| formula | space group | case | method | computed smallest direct gap [eV] | experiment |
|---|---|---|---|---|---|
| SiGe5N8 | Pm | biaxially strained by -1% in the (010) plane | HSE06@PBE | 4.243 | - |
| gallium aluminum arsenide GaAlAs2 | P3m1 | - | HSE06@PBE | 1.569 | - |
| molybdenum oxide MoO3 | - | sheet, under an in-plane biaxial strain of +0.5% | HSE06@PBE | 4.238 | - |
| cadmium lead telluride CdPbTe2 | P-4m2 | - | HSE06 | 1.705 | - |
| hafnium zirconium selenide Hf3ZrSe8 | C2/m | biaxially strained by -2% in the (100) plane | PBE | 0.381 | - |
| scandium indium nitride ScInN2 | P4/mmm | uniaxial strain ∥ [001]: +1.5%, transverse dimensions constant | WC | 0.793 | - |
| Cu4WO4 | I4/mmm | - | r2SCAN | 0.419 | - |
| Ga2SeS | P-6m2 | - | SCAN | 1.351 | - |
| BN | P63/mmc | - | GW (G₀W₀@PBE) | 5.264 | BN (hexagonal layered, P63/mmc): smallest direct gap = 6.36 eV (film, 300 K, photocurrent excitation spectroscopy) |
| MgHgW2O8 | P2 | - | HSE06@PBE | 4.150 | - |
| Cd2SeS | P6_3mc | - | MS2 | 1.073 | - |
| scandium indium nitride ScIn3N4 | P3m1 | - | GW (G₀W₀@PBE) | 1.035 | - |
| cubic HfO2 | Fm-3m | - | PBE | 3.798 | HfO2 (monoclinic, P21/c): smallest direct gap = 5.61 eV (powder, 300 K, diffuse reflectance) |
| Cd6Se5Te | R3 | uniaxial strain ∥ [0001]: +3%, transverse dimensions constant | PBEsol | 0.360 | - |
| 10H-SiC | P3m1 | at a pressure of 10 GPa | PBE0@PBE | 4.828 | SiC (cubic, F-43m) at ambient pressure: smallest direct gap = 6.0 eV (300 K) |
| zinc-blende ZnS | - | - | HSE03 | 3.200 | band gap = 3.7 eV (zinc blende) |